DFT results

PET-OMat-S (machine-learned potential) run on MgCo₆Sn₆ (P6/mmm, No. 191) finished: lowest optical-branch frequency at the BZ center (negative for an imaginary mode) = -27.84 cm-1
DFT (PBE) run on WMoSe4 (P-6m2) finished: calculated lowest direct band-gap energy E_dir = 1.342 eV [experimental value: WMoSe4 (alloy, P63/mmc): smallest direct gap 1.6 eV (80 K, reflectance)]
DFT (PBE) run on Co (Fm-3m), spins ferromagnetic finished: DOS within ~0.4 eV of EF = 1.116 states/eV per atom, spin polarization P close to the Fermi level = -61.85 %, maximum spin magnetic moment on a single atom = 1.680 Bohr magnetons [experimental value: Co (cubic close-packed (fcc), nanocrystalline, Fm-3m): ordered moment 1.8 μB (film, 21.6 nm, for Co, 300 K, SQUID magnetometry)]
PBE0@PBE run on phenacite-type Ge₃N₄, +1% biaxial strain in the (0001) plane finished: calculated bandgap = 3.76 eV
DFT (PBE) run on ScAuZn (Cmcm) (remark: doubtful: it includes the strain energy of another functional's geometry) finished: formation energy per atom = -0.62 eV/atom
HSE06@PBE run on laffittite (AgHgAsS₃), +0.8% biaxial strain in the (010) plane finished: calculated bandgap = 2.10 eV [experimental value: unstrained AgHgAsS3 (Cc): optical gap 1.9 eV (at an unstated temperature)]
optB88-vdW run on Ru₈SiGe₃ (P6̄m2, No. 187) (remark: doubtful: the average over energy may be far from the value at the Fermi level itself, and can even change the other way) finished: DOS within ~0.4 eV of EF = 1.253 states/eV per atom
DFT (PBE) run on PtPbSTe (R3m, No. 160) (remark: doubtful: it includes the strain energy of another functional's geometry) finished: formation energy per atom = -0.20 eV/atom
DFT (PBE) run on TaNb₃N₄ (Pmm2, No. 25), -3% uniaxial strain along [010] finished: strain-induced change in total energy = 21.37 meV per atom, tension-positive uniaxial stress = -21.08 GPa
r2SCAN meta-GGA run on SiC (C2) finished: formation energy per atom = 0.46 eV/atom [experimental value: SiC (β, cubic, F-43m): formation enthalpy -65.3 kJ/mol (298 K)]
PBE+U run on RbK₃VO₄ (P1̄, No. 2) finished: maximum spin magnetic moment on a single atom = 0.960 Bohr magnetons
PET-OMat-S (machine-learned potential) run on GaAlAsSb (R3m), +2% uniaxial strain along [0001] (remark: without LO-TO splitting) finished: ω_max(Γ) = 311 cm-1
DFT (PBEsol) run on MnFePtCo₅ (Pmmm, No. 47), -3.6% uniaxial strain along [001] (remark: doubtful) finished: net magnetization = 1.40 Bohr magnetons per atom
PBEsol+D3(BJ)-ATM run on VPtSSe3 (P3m1) finished: DOS within ~0.2 eV of EF = 0.429 states/eV per atom, spin polarization P close to the Fermi level = 76.28 %, maximum spin magnetic moment on a single atom = 1.199 Bohr magnetons
GFN1-xTB (tight binding) run on CoNiSi4 (P4/mmm) finished: lowest optical-branch frequency at the BZ center (negative for an imaginary mode) = -40.38 cm-1
DFT (PBEsol) run on TaVO₅ (P2₁/m, No. 11), at 1.5 GPa finished: volume per atom = 12.7 A^3/atom [experimental value: TaVO5 (Pnma) at ambient pressure: volume 16.19 Å³/atom (diffraction)]